Computed values

| compound | symmetry | case | functional | remark | result | expt. |
|---|---|---|---|---|---|---|
| orthorhombic SnSiO4 | #30 | - | r2SCAN+D3(BJ)-ATM | - | lowest optical phonon at the zone centre (negative if imaginary) 156.6 cm⁻¹; mean electronic relative permittivity 3.805; long-wavelength refractive index (mean over directions) 1.951 | - |
| trigonal GaAlNP | #156 | -2.25% uniaxial strain along [11-20], other dimensions held | r2SCAN | - | lowest optical phonon at the zone centre (negative if imaginary) 71.09 cm⁻¹ | - |
| monoclinic SrPb2O2I2 | #12 | +1% biaxial strain in the (001) plane | DD-r2SCANH+SOC | - | calculated smallest direct gap 3.793 eV | - |
| orthorhombic Ta3W | #71 | - | PBEsol | - | phonon-limited resistivity at 300 K 10.7 μΩ cm | - |
| rhombohedral CdAlAsTe | #160 | - | PBEsol | - | formation energy -0.31 eV/atom | - |
| tetragonal TiPtAu | #129 | - | MACE-MPA-0 (machine-learned potential) | - | bulk modulus 178 GPa | - |
| hexagonal Ba3As2Bi | #189 | - | r2SCAN | - | lowest optical phonon at the zone centre (negative if imaginary) 40.13 cm⁻¹; mean lattice thermal conductivity at 300 K 0.970 W/(m K); lattice thermal conductivity across the c axis at 300 K 1.045 W/(m K); lattice thermal conductivity along the c axis at 300 K 0.820 W/(m K); mean lattice thermal conductivity at 300 K with a single isotope of each element 0.971 W/(m K) | - |
| orthorhombic HfPt | #51 | - | HISS | - | volume 18.3 Å³/atom | HfPt (Pm-3m): volume = 16.85 Å³/atom (diffraction) |
| monoclinic In3Al3P5Sb | #8 | - | PET-OMat-S (machine-learned potential) | - | bulk modulus 63 GPa | - |
| Zr2AuAg | Pmm2 | - | r2SCAN | - | density 10.33 g/cm³; mean distance to the nearest neighbour 2.939 Å; lattice constant a 3.021 Å; lattice constant b 4.962 Å; lattice constant c 5.226 Å; mean distance from the Ag site to its 12 nearest neighbours 3.022 Å | - |
| MgCd2HgTe4 | Amm2 | - | WC | doubtful: it includes the strain energy of another functional's geometry | formation energy -0.43 eV/atom | - |
| monoclinic CdBi2Te2Se2 | #5 | - | LDA | without LO-TO splitting | highest zone-center phonon frequency 144 cm-1 | - |